formula; space group; experiment; theory; remark; formation energy from the elements [eV atom⁻¹]
HfNb₃C₃Si; R3m, No. 160; -; mBEEF; doubtful: it includes the strain energy of another functional's geometry; -0.62
MgAg₂TeSe₄; Imma, No. 74; -; r2SCAN meta-GGA; -; -0.39
Na₂LaRuO₆; Fm-3m, No. 225; -; SCAN; -; -1.81
InAsSSe₂; P3m1, No. 156; -; RPA@r2SCAN; -; -0.38
Mn₄Co₅; I4/mmm, No. 139; -; GGA-PBEsol; -; 0.12
IrTl₂SbO₈; Cmmm, No. 65; -; LAK; doubtful: it includes the strain energy of another functional's geometry; -1.08
C₆H₄F₄Br₂P₂; P-1, No. 2; -; r2SCAN+D3(BJ); -; -0.46
Cs₃TaO₄; Imm2, No. 44; -; GGA-PBEsol; -; -2.26
Hf₃Si₄C₇; R3m, No. 160; -; HSE06 hybrid DFT; doubtful: it includes the strain energy of another functional's geometry; -0.12
AgAlGeS4; P1; -; GGA-PBEsol; doubtful: it relaxed to a cell whose proportions differ from the given one's by over 8%; -0.49
Au₃BrI₂; Imm2, No. 44; -; DFT-LDA; -; -0.10
Pt₅Cu₇; Cm, No. 8; -; r2SCAN meta-GGA; doubtful: it includes the strain energy of another functional's geometry; -0.12
Ca₂CeIr; Cmcm, No. 63; -; HSE06 hybrid DFT; doubtful: the reference from which the result counts may be unsound; -0.56
CoAg₂AuIn₂; P-4m2, No. 115; -; r2SCAN meta-GGA; -; 0.16
MnRh2Si; Fm-3m; -; SevenNet-0 (machine-learned potential); -; -0.58
bismuth selenoiodide (BiSeI); P2₁/m, No. 11; BiSeI (Pnma): formation enthalpy = -103 kJ/mol (at 298 K, by electromotive force measurements); LAK; doubtful: it includes the strain energy of another functional's geometry; -0.52